Simulation summary

Within hybrid DFT (HSE06), Ga substituting for Zn (next to 1 Se and 3 Te) in HgZn3SeTe3 in Amm2 (1 in 12) is found to have a calculated widest band gap in the vicinity of the Fermi level of 0.582 eV and a calculated highest occupied to lowest unoccupied eigenvalue gap of 0.000 eV. As measured, undoped Ga2O3 (α, corundum, R-3c) has a band gap of 5.1 eV. Within hybrid DFT (HSE06), Pt(Ga) in α-gallia (sublattice concentration 1/16) is found to have a calculated widest band gap in the vicinity of the Fermi level of 2.321 eV, a calculated highest occupied to lowest unoccupied eigenvalue gap of 1.524 eV, a net spin magnetic moment per cell of 1 μB and a largest local spin magnetic moment μ_spin of 0.605 μB. Within hybrid DFT (HSE06), orthorhombic Mo3Se6Te2W in Imm2, #44 is found to have a calculated widest band gap in the vicinity of the Fermi level of 1.084 eV and a calculated highest occupied to lowest unoccupied eigenvalue gap of 1.084 eV. Sb(P) (site 3 of 4) in trigonal ordered InP0.5As0.5 in P3m1, #156 (sublattice concentration 1/12) was studied in hybrid DFT (HSE06), where its calculated widest band gap in the vicinity of the Fermi level equals 0.740 eV and its calculated highest occupied to lowest unoccupied eigenvalue gap equals 0.740 eV. Pd(Ni) in cubic Mg3NiO4 in Pm-3m, #221 (sublattice concentration 1/8) was studied in PBEsol0, where its calculated widest band gap in the vicinity of the Fermi level equals 3.765 eV, its calculated highest occupied to lowest unoccupied eigenvalue gap equals 3.765 eV, its net spin magnetic moment per cell equals 0.000 μB and its largest local spin magnetic moment μ_spin equals 1.669 μB. Within B3LYP, Na(Mg) in monoclinic F5MgMo in C2/c, #15 (sublattice concentration 1/4) (remark: not the ground state; doubtful: the k-mesh, or the interpolation on it, may be too coarse) is found to have a calculated widest band gap in the vicinity of the Fermi level of 1.983 eV and a calculated highest occupied to lowest unoccupied eigenvalue gap of 0.574 eV. Within hybrid DFT (HSE06), a neutral S-on-Ge antisite in AgRhGeS4 in Imma (28-atom cell) is found to have a calculated widest band gap in the vicinity of the Fermi level of 1.169 eV and a calculated highest occupied to lowest unoccupied eigenvalue gap of 1.169 eV. P(As)^× in monoclinic AsB3PSb in Cm, #8 (calculated in a cell of 36 atoms) was studied in DFT-PBEsol, where its calculated widest band gap in the vicinity of the Fermi level equals 0.581 eV and its calculated highest occupied to lowest unoccupied eigenvalue gap equals 0.581 eV. Measurements on undoped TlBr (cubic, Pm-3m) find a band gap of 2.64 eV (4.2 K). Zn(Tl) in hexagonal TlBr (thallous bromide) in P6_3/mmc, #194 (sublattice concentration 1/18) was studied in r²SCAN+rVV10, where its calculated widest band gap in the vicinity of the Fermi level equals 1.083 eV and its calculated highest occupied to lowest unoccupied eigenvalue gap equals 0.559 eV. Within DD-r²SCANH, P(Ga) in hexagonal GaO3Y in P6_3cm, #185 (sublattice concentration 1/6) is found to have a calculated widest band gap in the vicinity of the Fermi level of 4.414 eV and a calculated highest occupied to lowest unoccupied eigenvalue gap of 4.414 eV. orthorhombic Ag2GeHgS2Se2 in Fmm2, #42 was studied in hybrid DFT (HSE06), where its calculated widest band gap in the vicinity of the Fermi level equals 0.797 eV and its calculated highest occupied to lowest unoccupied eigenvalue gap equals 0.797 eV. Within r²SCAN+D3(BJ), Te(Si) in cubic perovskite strontium metasilicate (sublattice concentration 1/8) is found to have a calculated widest band gap in the vicinity of the Fermi level of 4.349 eV and a calculated highest occupied to lowest unoccupied eigenvalue gap of 4.349 eV. Within N12-SX, orthorhombic CsTe3YZn in Cmcm, #63 is found to have a calculated widest band gap in the vicinity of the Fermi level of 2.202 eV and a calculated highest occupied to lowest unoccupied eigenvalue gap of 2.202 eV. Ta(Fe)^× in trigonal Ba3Fe3O14Si2Ta in P321, #150 (calculated in a cell of 46 atoms) was studied in DD-r²SCANH (remark: not the ground state), where its calculated widest band gap in the vicinity of the Fermi level equals 1.977 eV, its calculated highest occupied to lowest unoccupied eigenvalue gap equals 1.167 eV, its net spin magnetic moment per cell equals 23 μB and its largest local spin magnetic moment μ_spin equals 4.071 μB. Within MS-B86bl, cubic Ba2FeTaO6 (barium iron tantalate) in Fm-3m, #225 (remark: not the ground state) is found to have a calculated widest band gap in the vicinity of the Fermi level of 0.832 eV and a calculated highest occupied to lowest unoccupied eigenvalue gap of 0.832 eV. Experiment gives TiO2 (P42/mnm) a band gap of 3.03 eV (rutile). Within hybrid DFT (HSE06), rutile TiO2 in P42/mnm is found to have a calculated widest band gap in the vicinity of the Fermi level of 3.441 eV and a calculated highest occupied to lowest unoccupied eigenvalue gap of 3.441 eV. Within DFT (LDA), rhombohedral KLi2Sb in R3m, #160 is found to have a calculated widest band gap in the vicinity of the Fermi level of 0.341 eV and a calculated highest occupied to lowest unoccupied eigenvalue gap of 0.341 eV. Sb substituting for Hg in MgHgZnS3 in C2 (1 in 5) was studied in hybrid DFT (HSE06) (remark: doubtful), where its calculated widest band gap in the vicinity of the Fermi level equals 0.943 eV. P substituting for O (site 3 of 3) in WAlO4 in C2/m (1 in 24) was studied in hybrid DFT (HSE06), where its calculated widest band gap in the vicinity of the Fermi level equals 1.100 eV, its calculated highest occupied to lowest unoccupied eigenvalue gap equals 1.100 eV, its net spin magnetic moment per cell equals 1 μB and its largest local spin magnetic moment μ_spin equals 0.460 μB. As measured, undoped SnTiO3 (R-3) has a band gap of 1.82 eV (powder, diffuse reflectance). V substituting for Ti in SnTiO3 in P-1 (1 in 6) was studied in hybrid DFT (HSE06), where its calculated widest band gap in the vicinity of the Fermi level equals 1.348 eV, its calculated highest occupied to lowest unoccupied eigenvalue gap equals 1.348 eV, its net spin magnetic moment per cell equals 1 μB and its largest local spin magnetic moment μ_spin equals 0.826 μB. In experiments on CuGaTe2 (I-42d), the band gap is 1.24 eV (chalcopyrite). Within HSEsol, chalcopyrite copper gallium telluride is found to have a calculated widest band gap in the vicinity of the Fermi level of 1.472 eV and a calculated highest occupied to lowest unoccupied eigenvalue gap of 1.472 eV. trigonal Be2SSe5Zn4 in P3m1, #156 was studied in RS-DDH, where its calculated widest band gap in the vicinity of the Fermi level equals 3.013 eV and its calculated highest occupied to lowest unoccupied eigenvalue gap equals 3.013 eV. Within r²SCAN+D3(BJ)-ATM, N(O) (site 2 of 2) in triclinic MoO6TaV2 in P1, #1 (sublattice concentration 1/18) (remark: doubtful) is found to have a calculated widest band gap in the vicinity of the Fermi level of 0.624 eV and a calculated highest occupied to lowest unoccupied eigenvalue gap of 0.207 eV. As measured, undoped HgTe (F-43m) has a band gap of 0.0 eV (300 K). Within hybrid DFT (HSE06), P substituting for Hg in HgTe in F-43m (1 in 16) is found to have a calculated widest band gap in the vicinity of the Fermi level of 0.637 eV and a calculated highest occupied to lowest unoccupied eigenvalue gap of 0.000 eV.